First-principles data

compound  space group  system  functional  remark  result  lab value
NbCuAg  No. 194  -  MACE-MPA-0 (machine-learned potential)  -  formation energy 0.18 eV/atom  -
ordered Hf1.5Zr0.5BiP  No. 156  -  r²SCAN+SOC  -  formation energy -0.95 eV/atom  -
Ru2Ni  P-3m1  +2.4% biaxial strain in the (0001) plane, other dimensions held  DFT (PBEsol)  -  resistivity times mean free path, ρλ (in the basal plane) 3.885 10⁻¹⁶ Ω m²; resistivity times mean free path, ρλ (along c) 6.671 10⁻¹⁶ Ω m²; energy relative to the unstrained cell 30.87 meV/atom; mean in-plane stress, positive in tension 15.39 GPa  -
ordered Mg0.2Zn0.8S0.2Se0.8  No. 119  -  DFT (PBEsol)  -  electron effective mass 0.12 m_e  -
In2GaAlSb3As  P1  +2% biaxial strain in the (001) plane  hybrid DFT (HSE06)  -  calculated smallest direct gap 0.572 eV; energy relative to the unstrained cell 5.832 meV/atom; mean in-plane stress, positive in tension 1.541 GPa  -
TiPtNiZn  No. 119  -2.25% uniaxial strain along [100]  DFT (r2SCAN)  without LO-TO splitting  highest zone-center phonon 283 cm-1  -
Li3BaSr2P3  No. 155  -  hybrid DFT (HSE06)  -  calculated band gap 1.60 eV  -
aluminum nitride (AlN)  No. 136  at 3 GPa  DFT (PBEsol)  -  calculated smallest direct gap 3.855 eV  AlN (F-43m): smallest direct gap = 5.93 eV (film, spectroscopic ellipsometry)